Simulation summary

* InGa$_3$AsSb$_3$ [#38]: r2SCAN meta-GGA volume 28.8 Å³/atom
* ZrTi$_2$GeO$_8$ [#8]: PET-OMat-S (machine-learned potential) volume 12.3 Å³/atom
* HfTiNb$_2$Si$_8$ (hafnium titanium niobium silicide) [#3]: DFT (PBEsol) volume 14.6 Å³/atom
* SrCd$_6$Zn$_4$ intermetallic [#187]: DFT (PBEsol) volume 20.3 Å³/atom
* V$_3$Cr$_3$Ge$_2$ (vanadium chromium germanide) [#155], -0.8% isotropic strain within the (0001) plane: DFT (PBEsol) volume 12.1 Å³/atom
* A15 Ta$_3$Au [#223], uniaxially strained by +2.4% along [110]: CHGNet 0.3.0 (machine-learned potential) volume 18.1 Å³/atom; vs lab value: unstrained Ta3Au (Pm-3n): volume 17.78 Å³/atom (diffraction)
* MgYCu2 [P63/mmc], at 20 GPa: SevenNet-0 (machine-learned potential) volume 15.8 Å³/atom
* HgN6 [P21/c], +1.5% biaxial strain in the (100) plane: rev-vdW-DF2 volume 17.0 Å³/atom
* CrB-type ScSi [Cmcm]: vdW-DF volume 18.8 Å³/atom
* BaInVF6 [P3m1], spins parallel: r2SCAN meta-GGA volume 15.0 Å³/atom
* CrCo intermetallic [#62], under 10 GPa: SOGGA11 volume 10.9 Å³/atom
* TiRuAl$_3$ intermetallic [#156]: MS-PBEl volume 17.0 Å³/atom
* YScTl$_2$Se$_4$ (yttrium scandium thallium selenide) [#10]: MS1 volume 28.1 Å³/atom
* TiV$_2$Cu intermetallic [#99]: PET-OMat-S (machine-learned potential) volume 14.0 Å³/atom
* MgInB$_4$ (magnesium indium boride) [#191]: r2SCAN meta-GGA volume 10.3 Å³/atom
* HfSeBr$_2$ [#160]: DFT-LDA (remark: doubtful: it relaxed to a cell whose proportions differ from the given one's by over 8%) volume 26.7 Å³/atom
* Hf$_3$PtS$_8$ (hafnium platinum sulfide) [#164]: rev-vdW-DF2 volume 21.1 Å³/atom
* MnSbS$_2$Br [#12], -2% isotropic strain within the (001) plane: r2SCAN meta-GGA volume 23.0 Å³/atom; vs lab value: unstrained MnSbS2Br (C2/m): volume 23.38 Å³/atom (diffraction)
* Ag$_4$CuNiSn$_2$ intermetallic [#6]: DFT (PBEsol) volume 16.5 Å³/atom
* In$_5$P$_2$Bi$_2$Sb [#5], -1.5% isotropic strain within the (001) plane: SG4 volume 31.0 Å³/atom
* Zr2Nb3Te4 [Cm]: DFT (PBEsol) volume 22.5 Å³/atom
* Fe$_3$Co$_3$Pt$_2$ intermetallic [#69]: EAM (force field) volume 11.9 Å³/atom
* In$_6$AlAs$_2$Bi$_5$ [#8]: r2SCAN meta-GGA volume 34.4 Å³/atom
* C15 ZrCr$_2$: DFT (PBEsol) volume 14.6 Å³/atom; vs lab value: volume 15.65 Å³/atom (diffraction)